Formula & Space group & System & Method & Remark & Result & measured \\
\hline
CsCl-type TlI & Pm-3m & - & r²SCAN-L & - & V/N 38.5 Å^3/atom & volume 36.99 Å³/atom (diffraction) \\
zinc-blende ZnSe & F-43m & on the r2SCAN+D4 structure & DFT (r2SCAN) & - & electronic contribution to the dielectric constant 6.39 & electronic permittivity 5.9 (cubic) \\
Bi3TeO9B & No. 173 & r2SCAN-optimized structure & LC-ωPBE & - & calculated VBM–CBM gap 8.95 eV & - \\
elpasolite cesium sodium iron chloride & - & - & PBE+D3 & - & highest Γ-point phonon frequency including LO-TO splitting 280 cm-1 & - \\
GdFeO3-type barium zirconium sulfide & - & geometry from r2SCAN plus rVV10 nonlocal correlation & G0W0 from r²SCAN, plus r²SCAN's shift by spin-orbit coupling & - & calculated min. direct gap 2.02 eV & band gap 1.81 eV (distorted perovskite, ceramic, 300 K, photoluminescence) \\
Ti5Ge3 & No. 193 & - & RPBE & - & ΔHf -0.67 eV/atom & formation enthalpy -0.7234 eV/atom (powder, 298 K, Knudsen effusion mass spectrometry) \\
strontium hexaboride & No. 221 & - & BLYP & - & a-axis lattice constant 4.221 Å & a = 4.198 Å (CaB6 type, 300 K, X-ray diffraction) \\
alpha-zirconium & - & - & vdW-DF-cx & - & a-axis lattice constant 3.190 Å; cell length c 5.118 Å & a = 3.231, c = 5.146 Å (α, hexagonal) \\
nickel & - & - & RPBE & - & a-axis lattice constant 3.553 Å & a = 3.524 Å (fcc, 298 K, 99.99% Ni) \\
rhodochrosite (manganese carbonate) & - & - & AM05 & - & C33 118 GPa; C44 37.7 GPa; C66 57.3 GPa & C33 133 GPa (Brillouin scattering), C44 44.5 GPa (Brillouin scattering), C66 66 GPa (Brillouin scattering) \\
scheelite-type strontium molybdate & No. 88 & - & vdW-DF-cx & - & V/N 14.5 Å^3/atom & volume 14.55 Å³/atom (diffraction) \\
strontium pyroniobate & No. 36 & - & DFT (r2SCAN) & of the electrons alone, at long wavelengths & n 2.09; birefringence Δn 0.129 & refractive index 2.17 (at 589 nm, greatest principal value) \\
Ba3P3O10Cl & No. 29 & - & rVV10 & - & a-axis lattice constant 14.301 Å; length of lattice vector b 5.615 Å; cell length c 14.261 Å & a = 14.277, b = 5.597, c = 14.159 Å (293 K, diffraction, on the paper's own axes) \\
chalcopyrite zinc tin phosphide & - & - & revPBE & the highest polar mode's & long-wavelength transverse optical (TO) phonon frequency 331 cm-1 & - \\
CdI2-type nickel ditelluride & - & - & DFT (r2SCAN) & - & a-axis lattice constant 3.862 Å; cell length c 5.433 Å & a = 3.854 Å (CdI2 type) \\
hcp Tm & P63/mmc & - & revPBE & - & V/N 31.3 Å^3/atom & volume 30.27 Å³/atom (diffraction) \\
siderite (FeCO3) & R-3c & - & r²SCAN+U & - & bulk modulus B 124 GPa & bulk modulus 117 GPa \\
cotunnite-type calcium hydride & - & - & r²SCAN+D4 & - & calculated min. direct gap 4.23 eV & - \\
1T-vanadium diselenide & - & - & rev-vdW-DF2 & - & G_iso 28.5 GPa; Young's modulus (isotropic average) 69.5 GPa; polycrystalline Poisson's ratio ν 0.219; C11 129 GPa; C12 21.5 GPa; C13 19.5 GPa & - \\
BiTeI & P3m1 & - & DFT (r2SCAN) & - & highest Γ-point phonon frequency including LO-TO splitting 153 cm-1 & - \\
cadmium chromium selenide spinel & - & - & RPBE & - & magnetic moment per atom 0.86 μB/atom & saturation moment per atom 0.849 μB (spinel, single crystal, 4.2 K, flux grown) \\
uranium trisilicide & No. 221 & - & r²SCAN+D4 & in its own antiferromagnetic order & magnetic moment per atom 0.00 μB/atom & - \\
SnGeS3 & P21/c & - & MS2 & - & a-axis lattice constant 7.523 Å; length of lattice vector b 10.441 Å; cell length c 6.827 Å; lattice parameter β 105.38 ° & b = 10.22, c = 6.873 Å (on the paper's own axes) \\
GdRh2 & Fd-3m & - & r²SCAN+rVV10 & - & V/N 17.5 Å^3/atom & - \\